First-principles data

Compound & Symmetry & System & experiment & Theory & Remark & Result \\
\hline
rock-salt germanium selenide & Fm$\bar{3}$m, No. 225 & at a pressure of 2 GPa & GeSe (Pnma) at ambient pressure: volume 22.57 Å³/atom (diffraction) & DFT (PBE) & - & mean atomic volume 22.0 A^3/atom \\
InGaAlP$_3$ (indium gallium aluminum phosphide) & Cm, No. 8 & biaxially strained by +1.5% in the (100) plane & - & PET-OMat-S (machine-learned potential) & - & ΔE vs. the undeformed cell 4.791 meV atom⁻¹; mean biaxial stress (tension positive) 2.229 GPa \\
ScIn$_2$GaO$_6$ (scandium indium gallium oxide) & R3, No. 146 & - & - & TPSS & - & theoretical VBM–CBM gap 2.33 eV \\
SnNi$_3$Nb$_3$GeSi$_2$ & Pm, No. 6 & - & - & PET-OMat-S (machine-learned potential) & - & Hill shear modulus 53.17 GPa; Young's modulus (Voigt–Reuss–Hill average) 142.6 GPa; isotropic Poisson ratio (VRH) 0.341; longitudinal acoustic velocity (polycrystalline average) 5.472 km s⁻¹; polycrystalline transverse sound velocity 2.689 km s⁻¹; Debye temperature from elastic constants 357.8 K \\
V$_3$Ta$_2$CN$_4$ & Cm, No. 8 & lattice parameters set to Ta$_2$Nb$_3$CN$_4$ values & - & DFT (PBEsol) & - & mean density of states in a window of roughly ±0.2 eV centred on E$_F$ 0.519 states/eV per atom \\
rock-salt niobium carbide & - & - & - & SCAN & - & mean density of states in a window of roughly ±0.2 eV centred on E$_F$ 0.352 states/eV per atom; ⟨v$_F$⟩ 8.531 10⁵ m/s \\
B1 zinc oxide & - & - & ZnO (P63mc): volume 11.90 Å³/atom (293 K, diffraction) & DFT (PBEsol) & - & mean atomic volume 9.7 A^3/atom \\
W$_3$Pd$_2$Si$_4$ (tungsten palladium silicide) & C2/m, No. 12 & - & - & DFT (PBEsol) & - & mean atomic volume 14.1 A^3/atom \\
Fe$_3$Ni$_2$ intermetallic & Immm, No. 71 & - & Fe0.6Ni0.4 (alloy, Fm-3m): ordered moment 2.44 μB (polycrystal, for Fe, 298 K, disordered, neutron scattering) & DFT (r2SCAN) & - & mean density of states in a window of roughly ±0.2 eV centred on E$_F$ 0.690 states/eV per atom; degree of spin polarisation around E$_F$ -63.09 %; highest spin magnetic moment among all atomic sites 2.924 μ_B \\
α-sodium cobalt oxide & - & at a pressure of 20 GPa & - & revPBE & - & theoretical VBM–CBM gap 1.10 eV \\
MoC (molybdenum monocarbide) & P6$_3$mc, No. 186 & - & - & WC & - & mean density of states in a window of roughly ±0.2 eV centred on E$_F$ 0.423 states/eV per atom \\
CrPtTe$_4$ (chromium platinum telluride) & P$\bar{3}$m1, No. 164 & - & - & PET-OMat-S (machine-learned potential) & - & ΔH$_f$ -0.32 eV atom⁻¹ \\
Mg$_5$ZnO$_6$ (magnesium zinc oxide) & P4/mmm, No. 123 & - & - & DFT (r2SCAN) & - & mean atomic volume 9.4 A^3/atom \\
ordered Cd$_{0.25}$Zn$_{0.75}$S$_{0.75}$Se$_{0.25}$ & P3m1, No. 156 & biaxially strained by +4.5% in the (0001) plane & - & DFT (PBEsol) & without LO-TO splitting & highest-frequency Γ mode without LO–TO splitting 322 1/cm \\
Sc$_2$TiBiO$_6$ (scandium titanium bismuth oxide) & R3, No. 146 & - & - & DFT (PBEsol) & - & highest spin magnetic moment among all atomic sites 0.681 μ_B \\
Hf$_5$SiN$_8$ & I$\bar{4}$, No. 82 & - & - & DFT (PBEsol) & - & theoretical lowest direct bandgap 1.842 eV \\
CoCu2Sn & P-6m2 & - & - & PET-OMat-S (machine-learned potential) & not the ground state & single-crystal elastic constant C11 91.72 GPa; single-crystal elastic constant C12 111.2 GPa; single-crystal elastic constant C13 76.38 GPa; single-crystal elastic constant C33 141.2 GPa; single-crystal elastic constant C44 25.41 GPa \\
V$_6$SiAs & Pm$\bar{3}$, No. 200 & uniaxially strained by -1% along [001] & - & PET-OMAD-S (machine-learned potential) & - & mean atomic volume 12.6 A^3/atom \\
ZrTi$_6$N$_7$ (zirconium titanium nitride) & C2/m, No. 12 & biaxially strained by +0.75% in the (001) plane & - & DFT (PBEsol) & - & d$_{max}$ from Zr to its first coordination shell 2.211 Å; relative change in the (001) interplanar spacing -0.413 % \\
CdSnO$_3$ (cadmium metastannate) & C2/m, No. 12 & lattice parameters set to ZnSnO$_3$ values & - & DFT (PBEsol) & - & hole conductivity effective mass (directional harmonic mean) 1.389 mₑ \\
LiCuIn$_2$S$_4$ (lithium copper indium sulfide) & I$\bar{4}$, No. 82 & - & - & DFT (PBE) & - & Debye temperature from elastic constants 272.3 K \\
Ta$_2$Nb$_3$MoC$_6$ (tantalum niobium molybdenum carbide) & P3m1, No. 156 & biaxially strained by -3% in the (11$\bar{2}$0) plane & - & DFT (PBEsol) & - & mean density of states in a window of roughly ±0.4 eV centred on E$_F$ 0.362 states/eV per atom; ΔE vs. the undeformed cell 45.42 meV atom⁻¹; mean biaxial stress (tension positive) -22.95 GPa \\
ordered Cd$_{0.25}$Hg$_{0.25}$Zn$_{0.5}$Te & Cm, No. 8 & uniaxially strained by +2% along [010] & - & Stillinger-Weber (force field) & - & mean atomic volume 31.2 A^3/atom \\
Cd$_3$SeTe$_2$ & Cm, No. 8 & uniaxially strained by +1% along [001] & - & bond-order (force field) & - & mean atomic volume 31.8 A^3/atom \\
PbSnO$_2$ (lead tin oxide) & P4mm, No. 99 & uniaxially strained by -2% along [001] & - & PBE+D3(BJ) & - & lowest zone-center optical phonon frequency (negative if imaginary) 98.19 1/cm \\
perovskite strontium stannate & Pnma, No. 62 & - & - & PBE+D3(BJ) & doubtful: it includes the strain energy of another functional's geometry & ΔH$_f$ -2.33 eV atom⁻¹ \\
VMnFe$_4$ intermetallic & P$\bar{6}$m2, No. 187 & - & - & DFT (PBE) & doubtful: it includes the strain energy of another functional's geometry & ΔH$_f$ 0.04 eV atom⁻¹ \\
D022 TaNi3 & I4/mmm & - & a = 3.627, c = 7.455 Å (diffraction) & DFT (PBEsol) & - & lattice parameter a 3.589 Å; cell length c 7.395 Å; calculated density 12.45 g/cm3; average nearest-neighbor distance 2.538 Å \\
ordered WS$_{0.75}$Se$_{1.25}$ & P3m1, No. 156 & biaxially strained by +1% in the (0001) plane & - & r2SCAN+D3(BJ) & - & mean atomic volume 19.8 A^3/atom \\
ScGaO$_3$ (scandium gallium oxide) & C2/m, No. 12 & - & - & DFT (PBE) & - & mean atomic volume 12.2 A^3/atom \\
fluoroperovskite cesium calcium fluoride & - & - & bulk modulus 50.9 GPa (from measured elastic constants) & PBE+U & - & bulk modulus B$_0$ 47 GPa \\
1T-hafnium diselenide & P$\bar{3}$m1, No. 164 & (0001) plane strained biaxially by +1.5%, remaining dimensions unchanged & - & DFT-LDA & without LO-TO splitting & highest-frequency Γ mode without LO–TO splitting 213 1/cm \\